| crystal | symmetry | theory | formation energy per atom [eV per atom] | measured |
|---|---|---|---|---|
| calcium metavanadate | No. 12 | r2SCAN+U | -2.69 | formation enthalpy -2329 kJ/mol (298 K, Kubaschewski's thermochemical tables) |
| Cs2Cd4ZnSnSe8 | No. 15 | r2SCAN+rVV10 | -0.89 | - |
| LuB3O6 | No. 9 | r2SCAN | -2.89 | - |
| NdCu3Al4O12 (neodymium copper aluminum oxide) | No. 204 | r2SCAN+U | -2.42 | - |
| SrTi2O5 (strontium titanium oxide) | No. 5 | r2SCAN | -3.37 | - |
| lead orthosilicate | No. 14 | B3LYP | -1.99 | Pb2SiO4 (phase not stated): formation enthalpy -312.7 kcal/mol (298 K) |
| intermetallic Cs2Au5In8 | No. 164 | r2SCAN | -0.30 | - |
| Sr2Ge | Fm-3m | r2SCAN | -0.64 | - |
| praseodymium oxytelluride | No. 139 | r2SCAN+rVV10 | -3.18 | - |
| trigonal Bi2Ge2Te5 | - | r2SCAN+rVV10 | -0.15 | formation enthalpy -210 kJ/mol, or -0.2418 eV/atom (powder, 298 K, EMF of concentration cells) |
| beta′-lithium nickel phosphate | - | r2SCAN+U | -2.26 | - |
| intermetallic NiBe3 | No. 51 | r2SCAN | -0.29 | - |
| Nd2CuSbO7 | No. 74 | r2SCAN+U | -2.41 | - |
| intermetallic Zn3In | No. 63 | r2SCAN+rVV10 | 0.07 | - |
| ordered W0.5Mo0.5O3 | No. 14 | r2SCAN+U | -2.05 | - |
| MgBeTi2V2O8 | No. 4 | r2SCAN+U | -2.90 | - |